Simulation summary

BaPbHfZrO6 (Pmmm) by PBEsol (remark: doubtful) => conduction-band effective mass 0.65 m₀
ordered Cd0.5Zn0.5Al2O4 (F-43m) by PBEsol => εs 9.3
IrCu2 (I4/mmm) by PET-OMat-S (machine-learned potential) => c44 106.5 GPa
ordered Na0.5Li0.5Br (P4/mmm) by PBEsol => εs 38.0
CdHg2SeTe2 (P3m1) by Stillinger-Weber (force field) => isotropic shear modulus μ (Hill approximation) 18.17 GPa, isotropic Young's modulus in the Voigt–Reuss–Hill (VRH) scheme 48.13 GPa, c11 71.81 GPa, c12 33.06 GPa, c13 31.39 GPa, c33 75.72 GPa
ZnTe (zinc telluride), +2.4% biaxial strain in the (001) plane, other dimensions held by PBE0@PBE => computed bandgap energy 2.58 eV [lab value: unstrained ZnTe (cubic, F-43m): band gap 2.25 eV (300 K)]
GaScAl2O6 (R3) by PBEsol => a 4.979 Å, cell parameter along the c axis 13.24 Å, ρ 4.637 g cm⁻³, average nearest-neighbor distance 1.899 Å, distance from aluminum to the closest atom in its first coordination shell 1.866 Å, longest center-to-vertex distance in the Al coordination polyhedron 1.983 Å
RuCo2NiSi8 (Pmmm) by PBE (remark: doubtful: it includes the strain energy of another functional's geometry) => ΔHf -0.34 eV/atom
KAgBr2 (P-3m1), +1.5% biaxial strain in the (0001) plane, other dimensions held by CHGNet 0.3.0 (machine-learned potential) => E(ε) − E(0) 1.387 meV per atom, mean in-plane stress (negative in compression) 0.455 GPa
RuPtNiAl3 (P4mm) by MACE-MPA-0 (machine-learned potential) => compression modulus 189 GPa
YAlO3 (yttrium orthoaluminate) (R-3c), started as R3c by r2SCAN => computed lowest direct bandgap 5.839 eV
B3AsSb2 (P3m1) by TASK => computed bandgap energy 0.89 eV
TiTaCN (P4/mmm) by PET-MAD-S 1.6 (machine-learned potential) => compression modulus 262 GPa
TaW (Cmmm) by CHGNet 0.3.0 (machine-learned potential) => lowest zone-centre optic mode frequency (negative when imaginary) 35.07 cm⁻¹
In3NSb2 (Immm), at 4.5 GPa by r2SCAN+D4 => DOS within ~0.2 eV of EF 0.289 states/eV per atom
anatase TiO2 (I41/amd), +1% uniaxial strain along [001] by LDA => a 3.737 Å, cell parameter along the c axis 9.561 Å, ρ 3.974 g cm⁻³, average nearest-neighbor distance 1.913 Å, distance from titanium to the closest atom in its first coordination shell 1.913 Å, longest center-to-vertex distance in the Ti coordination polyhedron 1.977 Å [lab value: unstrained TiO2 (anatase, I41/amd): a = 3.78, c = 9.52 Å, density 3.8 g/cm³]
In2NiAg (F-43m) by PET-OMat-S (machine-learned potential) (remark: without LO-TO splitting) => highest-frequency Γ mode without LO–TO splitting 143 cm⁻¹
rock-salt zirconium mononitride by PET-OMAD-S (machine-learned potential) => compression modulus 240 GPa [lab value: bulk modulus 249 GPa (cubic rocksalt)]
CoPd3Si4 (Pm) by PBE => DOS at the Fermi level 0.250 states/eV per atom
GeBi4Te7 (P-3m1) by LDA => hole effective mass (harmonic mean over directions) 0.081 m₀
ordered In0.8Ga0.2Bi (I-4m2) by LDA => computed bandgap energy 0.00 eV
ordered Zr0.5Ti0.5O2 (Cmmm), -1.6% biaxial strain in the (100) plane by PBEsol => V/N 11.3 Å³/atom
stishovite (SiO2) (P42/mnm), at 8 GPa by GW (G0W0@PBE) => computed bandgap energy 8.34 eV [lab value: SiO2 (P42/mnm) at ambient pressure: optical gap 8.75 eV (single crystal, 290 K, optical absorption threshold)]
SnCO4 (P4/nbm) by PBEsol (remark: doubtful: it includes the strain energy of another functional's geometry) => ΔHf -1.13 eV/atom